| Crystal | Symmetry | Case | Theory | ΔHf [eV/atom] | experiment |
|---|---|---|---|---|---|
| BaUO2F4 | C2/m | - | r2SCAN | -3.8 | - |
| Cu3Tl2Ga8Pb2 | I4/mmm | no spin | r2SCAN | 0.0 | - |
| Rb2C6H | P-3m1 | - | r2SCAN+rVV10 | -0.1 | - |
| FrNa2 | Imma | - | r2SCAN | 0.0 | - |
| YGaS2 | R-3m | - | HSE06 | -1.5 | - |
| D022 TaPt3 | - | - | r2SCAN+rVV10 | -0.8 | - |
| sodium tellurate(IV) | Cc | - | r2SCAN | -1.6 | Na2TeO3 (P21/c): formation enthalpy -1003 kJ/mol |
| BaPt | Pnma | - | r2SCAN | -0.8 | - |
| LaLuPd2Si6 | P4mm | - | r2SCAN | -0.6 | - |
| Hf2Ru3Sb2 | R3m | - | PBE | -0.6 | - |
| Cs2NiVBr6 | Fm-3m | - | r2SCAN+U+rVV10 | -1.4 | - |
| HgGaF4 | P2/m | - | r2SCAN | -2.4 | - |
| RaNbO3F | Cmc2_1 | - | r2SCAN | -3.3 | - |
| LaI | P63/mmc | - | r2SCAN | -1.3 | - |
| Ge4Ir2S5 | Cmc21 | - | r2SCAN | -0.5 | - |
| lithium metaborate | Ima2 | - | HSE06 | -2.4 | LiBO2 (P21/c): formation enthalpy -1022 kJ/mol (at 298 K) |